Calculated properties

orthorhombic Ag1 La1 Pd4(0 1 0) slab (space group Cmmm, No. 65) by DFT-r2SCAN => surface energy 1.3 J/m2
cubic Cu1 K1 Si1 Te3 (space group P2<sub>1</sub>3, No. 198) by DFT-HSE06 => computed VBM–CBM gap 1.9 eV
trigonal Ge1 La1 O6 Ta1 (space group P312, No. 149) by DFT-HSE06 => computed minimum direct band gap 5.12 eV, bandgap calculated with spin–orbit coupling (SOC) 5.07 eV
hexagonal copper germanide (space group P6<sub>3</sub>/mmc, No. 194) by DFT-r2SCAN => average volume per atom 12 Å^3/atom
rhombohedral silicon phosphide (space group R3m, No. 160) by DFT-HSE06 => computed VBM–CBM gap 0.9 eV; vs lab value: SiP (Cmc21): band gap 1.71 eV
triclinic magnesium pyroborate by r2SCAN, quasi-harmonic to first order => mean linear thermal expansion coefficient at 300 K from r2SCAN 8.5 ppm/K, average linear thermal expansion coefficient from 300 to 1000 K calculated with r2SCAN 10.4 ppm/K, r2SCAN Grüneisen parameter γ at 300 K 1.13, α<sub>V</sub> B<sub>T</sub> (300 K, r²SCAN) 2.98 MPa/K, axial thermal expansivity along a at T = 300 K from r²SCAN 15.8 ppm/K, α<sub>b</sub> (300 K, r2SCAN) 1.6 ppm/K
rhombohedral Os1 Si7 (space group R-3, No. 148) by DFT-r2SCAN => enthalpy of formation 0.0 eV per atom
Na4Al2TaNbO10 (space group Pm) by DFT-r2SCAN => average volume per atom 12 Å^3/atom
tetragonal Ge1 Te4 Y5(1 1 0) slab (space group I4/m, No. 87) by r2SCAN+rVV10 => E<sub>vac</sub> − E<sub>F</sub> 2.9 eV
triclinic magnesium tungstate (space group P-1, No. 2) by DFT-r2SCAN => optical dielectric constant calculated with r2SCAN 2.62
hexagonal B4 Mg1 Nb1 (space group P6/mmm, No. 191), spin-orbit: if heavy by linear response in r2SCAN => electron-phonon coupling strength 0.64
trigonal Al1 Cu2 Fe1 O4 (space group P-3m1, No. 164) by r2SCAN+U => maximum atomic magnetic moment μ<sub>max</sub> 3.97 μ_B, spontaneous magnetization 0.00 T, energetic preference for ferromagnetism over the lowest-lying alternative ordering -3 meV per magnetic atom
tetragonal Mg1 Na2 Si1 (space group P4/nmm, No. 129) by perturbation theory (r2SCAN) => electronic contribution to the dielectric constant as entered in AMSET 13.6
cubic Bi1 Fe1 Pa1 (space group F-43m, No. 216) by DFT-r2SCAN => theoretical density 12.10 g/cm³, energy relative to competing phases 167 meV atom⁻¹, atomization energy per atom 4.47 eV per atom
monoclinic As2 Cs5 P1 Sn1 (space group P2<sub>1</sub>/c, No. 14) by r2SCAN+rVV10 => BTE-calculated LTC along the a axis at 300 K using r2SCAN 0.33 W/mK, r2SCAN lattice thermal conductivity κ<sub>L</sub> in the b direction at 300 K from the phonon Boltzmann equation 0.34 W/mK, lattice thermal conductivity along the c axis at 300 K (BTE, r2SCAN) 0.34 W/mK, r2SCAN BTE mean free path Λ<sub>50</sub> at 50% thermal conductivity accumulation at 300 K 17.1 nm, directionally averaged lattice thermal conductivity κ<sub>l</sub> at 300 K for a monoisotopic composition (Peierls–Boltzmann equation, r2SCAN) 0.34 W/mK, r2SCAN BTE 4ph share of heat-carrying phonon scattering at T = 300 K 9.8 %
monoclinic Cd1 Mg2 O8 V2 (space group P2<sub>1</sub>/c, No. 14) by DFT-r2SCAN => enthalpy of formation -2.5 eV per atom
monoclinic Cr1 Ge2 Li6 Mg3 O12 (space group Pm, No. 6) by r2SCAN+U => enthalpy of formation -2.4 eV per atom
monoclinic CuO (space group C2/c), temperature: 300 by r2SCAN+U (remark: without scattering by spins) => phonon thermal conductivity κ<sub>ph</sub> in the direction where it is highest, from the Boltzmann equation with r2SCAN+U at 300 K 69.51 W/mK, orientation-averaged κ<sub>ph</sub> at 300 K with all elements monoisotopic (Boltzmann transport, r2SCAN with a Hubbard U correction) 56.26 W/mK, BTE-calculated LTC along the a axis at 300 K using r2SCAN+U 68.18 W/mK, r2SCAN+U phonon thermal conductivity in the b direction at 300 K from the Boltzmann transport equation 58.51 W/mK, phonon thermal conductivity in the c direction at 300 K from the BTE with r2SCAN+U force constants 37.04 W/mK; vs lab value: thermal conductivity 13.5 W/(m K) (298 K), thermal conductivity 17.7 W/(m K) (ceramic, 310.9 K)
CaY5P2S4 (space group C2/m) by DFT-r2SCAN => shear modulus of elasticity 59 GPa, modulus of elasticity 145 GPa
tetragonal Sb2 Zn1 (space group P4<sub>3</sub>2<sub>1</sub>2, No. 96) by DFT-r2SCAN => theoretical density 6.23 g/cm³, atomization energy per atom 2.19 eV per atom
tetragonal La8 Ni1 Rh5(1 1 0) slab (space group I-4, No. 82), ISPIN = 1 by DFT-r2SCAN => surface energy 0.8 J/m2
orthorhombic Bi1 Rh1 Se1 (space group Pbca, No. 61) by r2SCAN+rVV10 => bulk modulus K 116 GPa
LiRu2Si (space group Fm-3m) by DFT-r2SCAN => bulk modulus K 217 GPa
hexagonal ordered Ta<sub>0.5</sub>Nb<sub>0.5</sub>B<sub>2</sub>(10-13) slab (space group P6/mmm, No. 191) by DFT-r2SCAN => E<sub>vac</sub> − E<sub>F</sub> 4.4 eV
YAlF6 (space group R-3), temperature: 300, grain: 20 by DFT-r2SCAN => lattice thermal conductivity along the c axis at 300 K (BTE, r2SCAN) 2.45 W/mK
Ca6FeN5 (space group R3c) by Boltzmann equation in r2SCAN => off-diagonal share of κ<sub>lat</sub> at 300 K with the r2SCAN meta-GGA 32 %, r2SCAN average phonon linewidth-to-frequency ratio at 300 K 4.6 %
NaIn2S3 (space group Immm) by r2SCAN+rVV10 => enthalpy of formation -0.9 eV per atom
tetragonal Be1 Ge1 P2 (space group I-42d, No. 122), temperature: 300, grain: 20 by r2SCAN+rVV10 => lattice thermal conductivity along the c axis at 300 K (BTE, r2SCAN) 69.09 W/mK
rhombohedral Cr1 Fe1 H2 O4 (space group R3m, No. 160) by DFT-HSE06 => computed VBM–CBM gap 3.3 eV
orthorhombic Al2 Be1 O6 Ti1 (space group Pnma, No. 62) by r2SCAN+U => bulk modulus K 231 GPa
rhombohedral C2 Mo1 Zr1 (space group R3m, No. 160) by DFT-HSE06 => computed VBM–CBM gap 0.0 eV
monoclinic Al1 In1 K2 Sn4(0 1 0) slab (space group Cc, No. 9) by r2SCAN+rVV10 => surface energy 0.7 J/m2